As (R-3m) was studied in r²SCAN+rVV10, where its V/N equals 24 Å³/atom. As measured, As (Cmce) has a volume of 22.13 Å³/atom (diffraction).

Within r²SCAN+U, Ni2PdF6 (P42/mnm) is found to have a V/N of 12 Å³/atom.

Sr2NiGa5Si (P63/mmc) was studied in r2SCAN meta-GGA, where its V/N equals 21 Å³/atom.

Within r2SCAN meta-GGA, LaMnNi2 (Cmcm) is found to have a V/N of 18 Å³/atom.

Ca3Co3Fe2O12 (Ia-3d) was studied in r²SCAN+U, where its V/N equals 12 Å³/atom.

Li3YMn2Zr2N6 (Pc) was studied in r2SCAN meta-GGA, where its V/N equals 11 Å³/atom.

CaRuGe2 (P21/m) (no spin) was studied in r2SCAN meta-GGA, where its V/N equals 20 Å³/atom.

Within r2SCAN meta-GGA, CoAlO3 (P63/mmc) is found to have a V/N of 9 Å³/atom.

Within r²SCAN+rVV10, Al2MoSe4 (C2/c) is found to have a V/N of 25 Å³/atom.

Ag2MgO2 (P-3m1) was studied in r2SCAN meta-GGA, where its V/N equals 14 Å³/atom.

VNi8As2 (Immm) was studied in DFT (PBEsol), where its V/N equals 11 Å³/atom.

Within r²SCAN+rVV10, MgAu2S2 (Pna21) is found to have a V/N of 23 Å³/atom.